With rev-vdW-DF2, we obtain for monoclinic TaCoTe<sub>2</sub> [P2<sub>1</sub>/c] (at a pressure of 6 GPa) a volume per atom of 20.2 Å3/atom. Measurements on TaCoTe2 (P21/c) at ambient pressure find a volume of 22.21 Å³/atom (298 K, diffraction).

With HSE06, we obtain for Pd2NiSn4 [R-3m] (+4.5% uniaxial strain along [1-100]) a volume per atom of 20.3 Å3/atom.

Calculations on tetragonal EuCuSF [P4/nmm] (ε_[001] = +2%, uniaxial) with PBEsol yield a largest single-site spin moment (m<sub>max</sub>) of 6.615 μ_B, an E<sub>strained</sub> − E<sub>unstrained</sub> of 1.359 meV atom⁻¹ and a uniaxial stress σ (positive in tension) of 1.577 GPa.

With BEEF-vdW, we obtain for triclinic C<sub>10</sub>H<sub>12</sub>N<sub>2</sub>O<sub>4</sub> [P-1] a calculated band gap of 4.39 eV.

With rVV10, we obtain for triclinic C<sub>12</sub>H<sub>24</sub>N<sub>2</sub>S<sub>2</sub> [P-1] (at a pressure of 4.5 GPa) a volume per atom of 7.2 Å3/atom.

Calculations on SrPbCr2O8 [I-4m2] with HSE06 yield a ΔE<sub>f</sub> of -1.82 eV/atom.

With LDA, we obtain for tetragonal FePt<sub>5</sub> [P4/mmm] a density of states N(E) averaged over approximately E<sub>F</sub> ± 0.2 eV of 1.389 states/eV per atom, a spin polarization around the Fermi energy of 7.88 % and a largest single-site spin moment (m<sub>max</sub>) of 2.751 μ_B.

With PBEsol, we obtain for tetragonal ordered GeS<sub>0.8</sub>Se<sub>0.2</sub> [I4/m] a ΔE<sub>f</sub> of -0.26 eV/atom.